First-principles data

We ran DFT (r2SCAN) on orthorhombic Si4C3Ge (Pmc2_1) and found that its formation enthalpy is 0.0 eV atom⁻¹.
When the (110) surface plane of monoclinic Ti2TaNb8 (C2/m) (t_film = 8.6 Å) is calculated with BEEF-vdW (remark: doubtful: it includes the strain energy of another functional's geometry), the surface energy σ is 2.4 J/m^2.
We ran r²SCAN+SOC on the (11-20) surface plane of rhombohedral LaRhCuZn (R3m) (t_film = 6.4 Å) and found that its near-Fermi-level density of states (DOS, window half-width ≈ 0.2 eV) is 0.480 states/eV per atom.
When a neutral Te monovacancy (7-fold site) in orthorhombic Sc7Ge2Te2 (Imm2) (33-atom host supercell, chemical potentials taken from the elemental phases) is calculated with hybrid DFT (HSE06) (remark: doubtful: it includes the strain energy of another functional's geometry), the formation energy is 3.8 eV.
When a neutral Cd monovacancy in trigonal Pb2CdTe3 (P-3m1) (24-atom host supercell, chemical potentials taken from the elemental phases) is calculated with PET-OMat-S (machine-learned potential), the formation energy is 1.5 eV.
We ran DFT-PBEsol on orthorhombic Ni10Au2InCo3 (Pmmm) and found that its calculated density is 11.13 g/cm^3, its mean NN distance is 2.493 angstrom, its lattice constant a is 5.136 angstrom, its b lattice parameter is 5.221 angstrom, its lattice parameter c is 7.078 angstrom and its average nearest-neighbor distance around In (CN = 12) is 2.622 angstrom.
We ran optB88-vdW on Nb-site Ni in 1T-NbSe2 (1 out of 9) and found that its near-Fermi-level density of states (DOS, window half-width ≈ 0.4 eV) is 0.548 states/eV per atom.
We ran HSE12 on the (11-20) surface plane of trigonal MgScIr2Ga2 (P-3m1) (t_film = 6.5 Å) (remark: doubtful: it includes the strain energy of another functional's geometry) and found that its surface energy σ is 1.8 J/m^2.
When a neutral Pt monovacancy in cubic MgScRhPt (F-43m) (32-atom host supercell, chemical potentials taken from the elemental phases) is calculated with hybrid DFT (HSE06) (remark: doubtful: it includes the strain energy of another functional's geometry), the formation energy is 2.8 eV.
When trigonal Zr10Ga6N (P-31m) is calculated with hybrid DFT (HSE06), the calculated energy gap is 0.0 eV.
When hexagonal Zr4Ni7PdSb4 (P-6m2) (close dopant pair) is calculated with HSE12s, the near-Fermi-level density of states (DOS, window half-width ≈ 0.4 eV) is 0.443 states/eV per atom.
We ran SCAN on Al-site vanadium in Rh2O3(II)-type Al2O3 (12.5% V substitution) and found that its total magnetization of the cell is 2 μ_B and its maximum site-projected spin moment is 1.841 μ_B.
When rhombohedral Sn3BiTe4 (R-3m) is calculated with DFT (r2SCAN), the lattice constant a is 4.621 angstrom, the lattice parameter c is 42.19 angstrom, the calculated density is 6.867 g/cm^3, the mean NN distance is 3.186 angstrom and the smallest interatomic separation is 3.173 angstrom.
When a neutral P monovacancy (site 1 of 2) in trigonal Ga3NPAs (P3m1) (48-atom host supercell, chemical potentials taken from the elemental phases) is calculated with MS-B86bl (remark: doubtful: it includes the strain energy of another functional's geometry), the formation energy is 2.7 eV.
We ran DFT (r2SCAN) on the (110) surface plane of tetragonal Y2CoAg (P4/mmm) (t_film = 9.5 Å) (remark: doubtful) and found that its work function Φ is 3.3 eV.
We ran DFT (LDA) on K3Cl2I (P-3m1) and found that its directional harmonic mean hole mass ⟨1/m_h*⟩⁻¹ is 1.245 m0.
When monoclinic MgCd2STeSe (C2/c) is calculated with DFT (r2SCAN), the mean atomic volume is 23 Å³ per atom.
When the (11-20) surface of NbPtGe (P-6m2) (8.6 Å film) is calculated with hybrid DFT (HSE06), the calculated energy gap is 0.0 eV. When bulk NbPtGe (Pnma) is measured, the band gap is 0 eV (metallic, no gap).
We ran MS-B86bl on hexagonal Hf6AlAs2 (P-62m) and found that its mean atomic volume is 19 Å³ per atom.
When trigonal LaPbSbO6 (P312) is calculated with hybrid DFT (HSE06), the mean atomic volume is 15 Å³ per atom.
We ran MS1 on tetragonal CsRbBr2F2 (I4mm) (remark: doubtful: it includes the strain energy of another functional's geometry) and found that its formation enthalpy is -1.9 eV atom⁻¹.
When FeZn (P4/mmm) is calculated with DFT (r2SCAN), the total magnetic moment per atom is 1.3 μB per atom.
We ran DFT-PBEsol on Si-site Al (site 2 of 4) in orthorhombic Ge3Si2 (Imm2) (1 out of 20) and found that its ΔE_sub is 0.5 eV.
When the (101) surface plane of tetragonal TiAu4 (I4/m) (t_film = 6.7 Å) is calculated with hybrid DFT (HSE06), the near-Fermi-level density of states (DOS, window half-width ≈ 0.2 eV) is 0.501 states/eV per atom.
When the (10-10) surface plane of trigonal Mn2Ga2Ge (P-3m1) (t_film = 10.6 Å) is calculated with hybrid DFT (HSE06), the total magnetic moment per atom is 1.3 μB per atom.
We ran r²SCAN+D3(BJ) on the (110) surface of MgTiZn2 (Fm-3m) (8.9 Å film) (remark: doubtful) and found that its near-Fermi-level density of states (DOS, window half-width ≈ 0.2 eV) is 0.688 states/eV per atom.
We ran DFT (LDA) on S substituting for Cl (site 2 of 2) in NiCl2 (P63mc) (1 in 16) and found that its total magnetization of the cell is 15 μ_B and its maximum site-projected spin moment is 1.380 μ_B.
When a neutral C vacancy (site 2 of 2) in Nb5TiC6 (C2/m) (36-atom cell, from the pure elements) is calculated with DFT (r2SCAN) (remark: doubtful), the formation energy is 0.4 eV.
When a neutral C monovacancy in rhombohedral Hf2GaC (R-3m) (28-site supercell) is calculated with r²SCAN+SOC, the near-Fermi-level density of states (DOS, window half-width ≈ 0.4 eV) is 0.342 states/eV per atom.
When the (101) surface plane of tetragonal Zn2SiO4 (I-42m) (t_film = 8.1 Å) is calculated with DFT (r2SCAN), the conduction band minimum below the vacuum level is 3.9 eV.
When Al substituting for Pb (site 1 of 2) in Pb2HfSnO6 (R3) (1 in 6) is calculated with vdW-DF-cx (remark: doubtful: it includes the strain energy of another functional's geometry), the ΔE_sub is -1.5 eV.
We ran r²SCAN+SOC on Al-site vanadium in trigonal Co2AlSi2 (P-3m1) (1 out of 6) and found that its near-Fermi-level density of states (DOS, window half-width ≈ 0.4 eV) is 0.294 states/eV per atom.